Q: What does PBE+D3(BJ) give for a P dopant on a S site (site 3 of 4) in NbS₈W₃ [Pmm2] (1 in 16)?
A: The unit-cell edge length a is 3.198 Å, the cell parameter along the b axis is 11.85 Å, the c lattice constant is 5.545 Å, the mean dopant-site bond length (CN = 3) is 2.428 Å and the lattice volume change on a per-atom basis is -0.621 %.

Q: What does r2SCAN give for Cs2NaCoF6 [R-3m]?
A: The E_form is -2.77 eV/atom.

Q: What does rigid-ion Morse (force field) give for the (100) surface of ZrTiO4 [Pmma] (5.8 Å film)?
A: The surface energy is 1.58 J/m2.

Task: estimate the r²SCAN+rVV10 result for a freestanding sheet of MoNbSe₄ [Cm] (1 layer).
Answer: workfunction 5.68 eV

Task: estimate the PBE+rVV10L result for a freestanding sheet of Sb₂Se₃ [Pnma] (2 layers).
Answer: E_vac − E_VBM 4.99 eV
When Sb2Se3 (orthorhombic, Pbnm setting, Pnma) is measured, the ionisation energy is 5.13 eV ((100) face, XPS valence band edge and secondary electron cut-off).

Task: estimate the PBEsol result for CaHfO₆PbSn [Pmm2].
Answer: E_form -2.38 eV/atom

Q: What does PBE give for the (11-20) surface of MgN₂Sn [P-6m2] (5.6 Å film)?
A: The mean distance to the closest neighbouring atom is 2.116 Å, the slab thickness d between the centres of the outermost atoms is 3.743 Å and the smallest interatomic separation is 2.095 Å.

Task: estimate the PBE+D4 result for a C dopant on a N site (site 5 of 6) in Al₅GaN₆ [P3m1] (1 in 24) (remark: doubtful: it includes the strain energy of another functional's geometry).
Answer: substitution energy E_sub 3.87 eV

Q: What does r²SCAN+D3(BJ) give for a sheet of α-SnO [P4/nmm] (3 layers)?
A: The EA is 3.76 eV.
When SnO (P4/nmm) is measured, the electron affinity is 3.8 eV (printed film about 4 nm thick, UPS).

Q: What does PBE give for S₅Se₃Sn₄ [R3m]?
A: The bulk modulus is 34 GPa.

Task: estimate the MACE-MPA-0 (machine-learned potential) result for a neutral vacancy on the Ir sublattice in IrRu [P4/mmm] (32-atom cell, Ir-rich).
Answer: E_f 2.77 eV

Task: estimate the PBEsol result for the (110) surface of zinc-blende SiGe [F-43m] (5.9 Å film, hydrogen-capped).
Answer: calculated direct gap Eg,dir 1.439 eV

Task: estimate the PBEsol result for an In dopant on a Mg site in Mg₂O₃Zn [P-3m1] (1 in 8).
Answer: calculated widest band gap in the vicinity of the Fermi level 2.166 eV and calculated energy gap between occupied and unoccupied states 0.000 eV

Q: What does MACE-MPA-0 (machine-learned potential) give for a neutral H interstitial in Ba2NaOsO6 [Fm-3m] (30-atom cell, from the pure elements)?
A: The E_f is -0.68 eV.

Task: estimate the PBE result for the (110) surface of GeNiPtSi [P4mm] (9.4 Å film).
Answer: D(E) averaged from about 0.2 eV below to about 0.2 eV above EF 0.243 states/eV per atom

Task: estimate the PBEsol+D3(BJ) result for GaBAl6N8 [Pm] (remark: doubtful: it includes the strain energy of another functional's geometry).
Answer: excess enthalpy over a mechanical mixture of Pm GaAl₃N₄ and Pm BAl₃N₄ 22.03 meV atom⁻¹

Task: estimate the PBE result for Sb substituting for Bi in BiSeI [Pnma] (1 in 8).
Answer: substitution energy E_sub 0.29 eV

Task: estimate the HSE06 result for a freestanding sheet of GeSe₆Sn₂ [C2/m] (2 layers).
Answer: EA 5.42 eV

Task: estimate the PBEsol result for an Al dopant on a Si site (site 1 of 2) in 6R-CaSi₂ (1 in 16).
Answer: D(E) averaged from about 0.4 eV below to about 0.4 eV above EF 0.196 states/eV per atom

Q: What does r2SCAN give for HfO₈Ti₂Zr [I-4]?
A: The calculated E_gap is 3.59 eV.

Task: estimate the PET-MAD-S 1.6 (machine-learned potential) result for the (11-20) surface of SSeZn₂ [P3m1] (9.7 Å film).
Answer: surface energy 0.41 J/m2

Q: What does HSE06 give for a (11-20) film of ZnSe (about 8 Å thick)?
A: The calculated E_gap is 3.10 eV.

Q: What does PBEsol give for a B dopant on a Si site (site 2 of 4) in O₂Si [P1] (1 in 8)?
A: The unit-cell edge length a is 4.831 Å, the cell parameter along the b axis is 6.762 Å, the c lattice constant is 7.033 Å, the mean dopant-site bond length (CN = 4) is 1.463 Å and the lattice volume change on a per-atom basis is -7.707 %.

Q: What does r2SCAN give for the (100) surface of Cu₂Sb₂Sr [P4/nmm] (9.0 Å film)?
A: The D(E) averaged from about 0.2 eV below to about 0.2 eV above EF is 0.419 states/eV per atom.

Task: estimate the r²SCAN+D4 result for the (010) surface of AlAsAuBr [Cc] (22.8 Å film).
Answer: EA 3.46 eV

Task: estimate the PBEsol result for the (001) surface of NiSi [Pmmn] (14.0 Å film).
Answer: mean distance to the closest neighbouring atom 2.326 Å, slab thickness d between the centres of the outermost atoms 12.54 Å and smallest interatomic separation 2.318 Å

Q: What does RPBE+D3 give for the (11-20) surface of GaInNSb [P3m1] (5.8 Å film)?
A: The E_vac − E_VBM is 4.46 eV.

Task: estimate the GFN1-xTB (tight binding) result for Mo₄S₇Se [P3m1] (remark: doubtful: it relaxed to a cell whose proportions differ from the given one's by over 8%).
Answer: elastic stiffness constant C13 11.16 GPa, elastic stiffness constant C33 78.89 GPa, elastic stiffness constant C44 6.71 GPa and ν_VRH 0.302

Q: What does PBEsol give for the (100) surface of AsTa [I4₁md] (3.5 Å film)?
A: The E_vac − E_VBM is 4.98 eV.

Q: What does PBEsol give for the (11-20) surface of GaMgO₄Sc [R3m] (8.3 Å film) (remark: doubtful: it includes the strain energy of another functional's geometry)?
A: The surface energy is 1.33 J/m2.

Task: estimate the WC result for the (110) surface of CsCl-type CoFe (12.1 Å film).
Answer: workfunction 4.72 eV

Task: estimate the PBE result for a neutral Pb interstitial in BaPbSSe [R3m] (28-atom cell).
Answer: greatest distance moved by any host atom 1.520 Å